DFT results

We ran PBEsol on Sc [Im-3m] and found that its mean density of states in a window of roughly ±0.2 eV centred on EF is 2.524 states/eV per atom, its average band velocity magnitude at EF is 2.335 10⁵ m/s, its c11 is 53.46 GPa, its c12 is 56.72 GPa and its c44 is 32.82 GPa.
We ran PBEsol on LiBiSe2 [R-3m] and found that its mean atomic volume is 23.4 Å3/atom.
We ran HSE06@PBE on gallium aluminum arsenide (GaAlAs2) [P3m1] and found that its calculated direct band gap is 1.564 eV.
When Sc2TlPAs2 [P-6m2] is calculated with SevenNet-l3i5 (machine-learned potential), the mean atomic volume is 26.9 Å3/atom.
When SnGeO4 [Cmmm] (+2% biaxial (001) strain at constant perpendicular cell length) is calculated with HSE06@PBE, the calculated direct band gap is 1.965 eV.
We ran LDA on 1T-TiSe2 [P-3m1] and found that its average band velocity magnitude at EF is 4.467 10⁵ m/s.
We ran HSE06@PBE on Ba3GeO5 [I4/mcm] and found that its calculated direct band gap is 4.381 eV.
When gallium tantalum oxide (GaTaO4) [I41/amd] (using the AlTaO4 cell parameters) is calculated with PBEsol, the calculated E_gap is 3.88 eV. Measurements on unstrained GaTaO4 (P2/c) find a band gap of 4.61 eV (powder, diffuse reflectance).
When K2CuLaCl6 [Fm-3m] is calculated with HSE06+D3(BJ), the calculated direct band gap is 4.238 eV.
We ran PBE on Fe2PBi [P-6m2] (remark: doubtful) and found that its lattice parameter a is 3.309 Å, its d_min(Bi–first shell) is 2.816 Å and its longest Bi–neighbour distance in the first coordination sphere is 2.816 Å.
We ran r2SCAN on CsMgBr3 [P63/mmc] and found that its softest optical mode frequency at q = 0 (negative if unstable) is 32.20 cm^-1, its mean electronic dielectric constant ε∞ is 2.916, its n_avg (long-wavelength limit, mean over directions) is 1.708 and its birefringence n∥ − n⊥ relative to the optic axis is 0.018.
We ran r2SCAN on Pb5C3Ge2 [P3m1] (at 1 GPa) and found that its mean density of states in a window of roughly ±0.2 eV centred on EF is 0.201 states/eV per atom.
When Al8Se5S3 [Pm] (+1.6% biaxial strain in the (001) plane) is calculated with PBE+D3(BJ), the longest Al–neighbour distance in the first coordination sphere is 2.567 Å and the perpendicular strain ε⊥ along the (001) normal is -0.835 %.
When molybdenum niobium sulfide (MoNbS4) [P-6m2] (+2.4% biaxial (0001) strain at constant perpendicular cell length) is calculated with LDA, the mean density of states in a window of roughly ±0.2 eV centred on EF is 0.449 states/eV per atom, the strain-induced change in total energy is 16.14 meV per atom and the avg. in-plane stress (+ = tension) is 6.082 GPa.
When gallium scandium oxide (GaScO3) [R3m] is calculated with PBEsol, the formation energy is -2.54 eV per atom.
We ran PBE on cadmium zinc gallium oxide (CdZnGa4O8) [C2/m] ((001)-plane biaxial strain: -0.5%) and found that its lattice parameter a is 10.36 Å, its length of lattice vector b is 6.120 Å, its unit cell dimension c is 6.001 Å, its mass density is 6.152 g/cm^3, its average nearest-neighbor distance is 1.957 Å and its d_min(Zn–first shell) is 2.099 Å.